Calculations on bcc Fe (space group Im-3m) with MEAM (force field) yield a mean atomic volume of 12 Å^3/atom. Experimentally, Fe (Im-3m) has a volume of 11.70 Å³/atom (8 K, diffraction).

With rSCAN, we obtain for bcc Na a calculated E_gap of 0.0 eV. In the lab, it shows a band gap of 0 eV (bcc, a metal, no gap).

With GW (G₀W₀@PBE), we obtain for CsPbICl2 (space group P4/mmm) a calculated E_gap of 2.6 eV.

Calculations on the (11-20) surface plane of hexagonal MoP (14.6 Å thick film) with RPBE yield a work function of 4.2 eV.

With PBE0, we obtain for the (100) surface plane of KLaO₆Ti₂ (space group I-42m, tetragonal) (10.9 Å thick film) a calculated minimum direct band gap of 4.721 eV.

Calculations on Ti-site Nb in MoN₂Ti (space group P-6m2, hexagonal) (Nb doping level: 25%) with rSCAN yield a density of states N(E) averaged over approximately EF ± 0.4 eV of 0.236 states/eV per atom.

Calculations on GeMgO₆SiZn (space group R3, rhombohedral) with rigid-ion Morse (force field) yield a bulk modulus B of 199 GPa.

Calculations on the (11-20) surface plane of Cd₂Hg₂Te₅Zn (space group R3m, rhombohedral) (4.6 Å thick film) with DFT-LDA yield a calculated minimum direct band gap of 1.778 eV.

Calculations on a 2D sheet of HfSSe (space group P3m1, trigonal) (layer count 4) with DFT-LDA (remark: doubtful) yield an EA of 5.3 eV.

With DFT (PBEsol), we obtain for the (11-20) surface plane of FeNiRh₂ (space group P-6m2, hexagonal) (3.9 Å thick film) (remark: doubtful) a mean nearest-neighbor separation of 2.317 Å, a film thickness t from the outermost nuclear positions of 2.477 Å and a shortest nearest-neighbor distance of 1.987 Å.

With r2SCAN+D3(BJ), we obtain for a 2D sheet of In₂SSe (space group Cm, monoclinic) (layer count 2) a mean nearest-neighbor separation of 2.580 Å, a thickness d from the bottommost to the topmost atom of 7.851 Å and an average spacing between adjacent layers of 4.697 Å.

With revPBE+D3, we obtain for HgCd2SeTe2 (space group I-4m2) (remark: doubtful: it includes the strain energy of another functional's geometry) a ΔEf of -0.3 eV per atom.

With PBE+D3(BJ), we obtain for a 2D sheet of BiSbSeTe₂ (space group P2₁/m, monoclinic) (1-layer slab) a cleavage energy of 0.4 J/m^2.

Calculations on C₄Mg₃Ni (space group Immm, orthorhombic) with DFT (PBEsol) yield a ΔEf of 0.2 eV per atom.

Calculations on CHfNZr (space group P3m1, trigonal) with DFT-LDA yield an a-axis lattice constant of 3.168 Å and a lattice constant c of 5.451 Å.

With DFT-LDA, we obtain for Ti-site Nb in NOTiZr (space group R3m, rhombohedral) (Nb doping level: 25%) a density of states N(E) averaged over approximately EF ± 0.4 eV of 0.421 states/eV per atom.

Calculations on a neutral S vacancy (site 2 of 6) in WMo3S6Se2 (space group Cm) (24-atom cell) with HSE06@PBE yield a calculated widest band gap in the vicinity of the Fermi level of 0.799 eV and a calculated HOMO-LUMO energy gap ΔEHL of 0.799 eV.

With BLYP, we obtain for the (110) surface of MnCoPdNi (space group Pmm2) (6.3 Å film) a net magnetization of 1.6 μB per atom.

With DFT (PBE), we obtain for the (010) surface plane of O₅Ta₂ (space group Cmmm, orthorhombic) (13.1 Å thick film) an ionization potential of 5.6 eV.

Calculations on the (110) surface plane of BiNa₃ (space group Fm-3m, cubic) (8.1 Å thick film) with DFT (PBEsol) yield a work function of 3.6 eV.

Calculations on a 2D sheet of Se₂SnZn (space group R3m, rhombohedral) (layer count 4) with revPBE+D3(BJ) yield a calculated E_gap of 0.0 eV.

Calculations on the (001) surface plane of B20 CoSi (4.4 Å thick film) with MACE-MPA-0 (machine-learned potential) yield a surface formation energy of 1.9 J/m^2.

Calculations on B₂Co₃Fe (space group Fmm2, orthorhombic) with DFT (PBE) yield a mean atomic volume of 9 Å^3/atom.

With PBE+D3(BJ), we obtain for a 2D sheet of HfSe₄Zr (space group C2/m, monoclinic) (layer count 3) an ionization potential of 5.5 eV.

With HSE06 hybrid DFT, we obtain for a 2D sheet of Ga₆SSeTe₄ an ionization potential of 5.7 eV.

With DFT (PBEsol), we obtain for neutral interstitial Li in Al₂Ru (space group Fddd, orthorhombic) (24-atom supercell, Al-rich conditions) an energy of formation of 4.5 eV.

Calculations on Al substituting for Ga in Nb2GaC MAX phase (space group P63/mmc) (25% Al) with DFT (PBEsol) yield a density of states N(E) averaged over approximately EF ± 0.4 eV of 0.404 states/eV per atom.

With mBJ, we obtain for O-site N in zircon-type LaO₄V (N doping level: 12.5%) a calculated HOMO-LUMO energy gap ΔEHL of 2.615 eV.

Calculations on a neutral N interstitial in CHf₂N₂Zr (space group P3m1, trigonal) (24-atom cell, chemical potentials of the pure elements) with DFT-LDA (remark: doubtful: it includes the strain energy of another functional's geometry) yield an energy of formation of 1.8 eV.

Calculations on a 2D sheet of S₆Sn₂Ti (space group C2/m, monoclinic) (layer count 2) with PET-OMat-S+D3(BJ) (machine-learned potential) yield a cleavage energy of 0.4 J/m^2.

With r2SCAN meta-GGA, we obtain for the (111) surface plane of Cu3Au-type Pt₃Ti (6.8 Å thick film) a work function of 5.2 eV. In the lab, the (111) surface of Pt3Ti (Pm-3m) shows a work function of 5.02 eV (single crystal, (111) face, ultraviolet photoelectron spectroscopy).

Calculations on the (010) surface plane of PPdTe (space group Cm, monoclinic) (9.1 Å thick film) with DFT (PBE) (remark: doubtful: it includes the strain energy of another functional's geometry) yield a surface formation energy of 0.5 J/m^2.